Au3Zn (space group I4/mmm) / GGA-PBEsol / resistivity times mean free path, ρλ (in the basal plane): 9.692 10⁻¹⁶ Ω m² / resistivity times mean free path, ρλ (along c): 7.819 10⁻¹⁶ Ω m²
orthorhombic MgSiN2 (space group Pna2_1), (001)-plane biaxial strain: +1.6%, cell clamped out of plane / r²SCAN (remark: without LO-TO splitting) / highest zone-center phonon frequency: 947 cm-1; vs lab value: unstrained MgSiN2 (wurtzite-derived orthorhombic, Pna21): highest zone-centre phonon 1026 cm⁻¹ (powder, Raman)
Au3GeS4 (space group I-42m) / r²SCAN / theoretical band gap: 0.0 eV
CoNi2Ga (space group P4/mmm), on the lattice of PtNi2Ga / GGA-PBEsol / density of states within about 0.2 eV of the Fermi level: 1.212 states/eV per atom / mean Fermi velocity: 1.774 10⁵ m/s / spin polarisation near the Fermi level: -80.42 % / largest spin moment on one atom: 1.418 μB
Ag2CuAsTe4 (space group I-4), (110)-plane biaxial strain: +2%, cell clamped out of plane / PET-OMAD-S (machine-learned potential) / energy relative to the unstrained cell: 7.529 meV/atom / mean in-plane stress, positive in tension: 1.979 GPa
ScTiNi4 (space group F-43m) / GGA-PBEsol (remark: without LO-TO splitting) / highest zone-center phonon frequency: 381 cm-1
Rb2MoO2S2 (space group C2/c) / LDA / theoretical smallest direct gap: 2.346 eV
monoclinic Ga2S3 (space group Cc), -1.5% uniaxial strain parallel to [010] / PET-OMat-S (machine-learned potential) / lowest optical phonon at the zone centre (negative if imaginary): 15.22 cm⁻¹
ordered MgSe0.5S0.5 (space group P3m1), 3/3 superlattice / PET-OMAD-S (machine-learned potential) / volume: 24 Å³/atom
Ba3Sr2CaF6 (space group C2/m) / r²SCAN / volume: 28 Å³/atom
Mg2Sc2Ni (space group I4/mmm), +2% equibiaxial strain in (001) / r²SCAN / strain normal to the (001) plane: -2.011 %
ZnPtAs (space group F-43m) / GGA-PBEsol (remark: doubtful: two programs disagree under PBEsol) / phonon-limited resistivity at 300 K: 32 μΩ cm
BaPtTe6 (space group P-1) / r²SCAN / formation energy: -0.5 eV/atom
CoCu5Al6 (space group C2/m) / MACE-MPA-0 (machine-learned potential) (remark: doubtful: it relaxed to a cell whose proportions differ from the given one's by over 8%) / volume: 13 Å³/atom
FeNi2S4 (space group C2/m), on the lattice of FeNi2Se4 / optB86b-vdW / density of states within about 0.2 eV of the Fermi level: 0.745 states/eV per atom / spin polarisation near the Fermi level: -33.62 % / largest spin moment on one atom: 2.963 μB
B33 ZrNi (space group Cmcm) / PET-OMAD-S (machine-learned potential) / volume: 16 Å³/atom; vs lab value: volume 16.65 Å³/atom (diffraction)
InSbSe3 (space group Cmc21), +1.5% uniaxial strain along [100] / PBEsol+D3(BJ) (remark: doubtful: the gap is so narrow that the bands may be crossed or inverted) / theoretical smallest direct gap: 0.903 eV; vs lab value: unstrained InSbSe3 (Pnma): band gap 0.92 eV (optical measurement)
Ba2AlTaO6 (space group Fm-3m) / LDA / theoretical smallest direct gap: 3.562 eV
Hf3CO2 (space group Immm), (001)-plane biaxial strain: +2%, cell clamped out of plane / vdW-DF-cx / density of states within about 0.2 eV of the Fermi level: 0.329 states/eV per atom
Mg2Bi3As (space group C2) / GGA-PBEsol / bulk modulus: 24 GPa
SrRh2B2N (space group I4/mmm) / HSEsol (remark: without LO-TO splitting) / highest zone-center phonon frequency: 1205 cm-1
ZrTiSe4 (space group P2/m) / vdW-DF3-opt2 / volume: 23 Å³/atom; vs lab value: volume 23.13 Å³/atom (diffraction)
LaFe2C2 (space group I4/mmm), +3% biaxial strain in the (001) plane / GGA-PBEsol / density of states within about 0.2 eV of the Fermi level: 0.578 states/eV per atom / energy relative to the unstrained cell: 17.40 meV/atom / mean in-plane stress, positive in tension: 8.232 GPa
Pb2MgSnTe4 (space group R3m), cell parameters taken from Pb2CdSnTe4 / HSE / theoretical band gap: 0.7 eV
ordered Mo1.5W1.5Pt (space group R32) / HSE / lowest optical phonon at the zone centre (negative if imaginary): 87.57 cm⁻¹
CsLi2Cl2I (space group P2_1/m) / r²SCAN / theoretical smallest direct gap: 5.465 eV
KIO3 (space group P6_3) / WC / theoretical band gap: 4.4 eV; vs lab value: KIO3 (P1): optical gap 4.02 eV (single crystal, 298 K, optical absorption edge)
beta-SrCN2 / r²SCAN / shear modulus (Hill average): 13.10 GPa / Young's modulus (Hill average): 36.73 GPa / elastic constant C11: 85.92 GPa / elastic constant C12: 36.22 GPa / elastic constant C13: 48.45 GPa
IrRuGe4 (space group P4/mmm) / MACE-MPA-0 (machine-learned potential) (remark: without LO-TO splitting) / highest zone-center phonon frequency: 199 cm-1
ordered La2Si1.5Ge0.5O7 (space group Pm) / MACE-MPA-0 (machine-learned potential) / shear modulus (Hill average): 40.60 GPa / Young's modulus (Hill average): 105.4 GPa / Poisson's ratio (Hill average): 0.298 / longitudinal speed of sound in a polycrystal: 5.543 km/s / transverse speed of sound in a polycrystal: 2.971 km/s / elastic Debye temperature: 397.3 K
CuIn4Sb4S (space group R3m) / AM05 / volume: 31 Å³/atom
AgSnP (space group R3m) / mBJ / mean electron effective mass: 0.26 m_e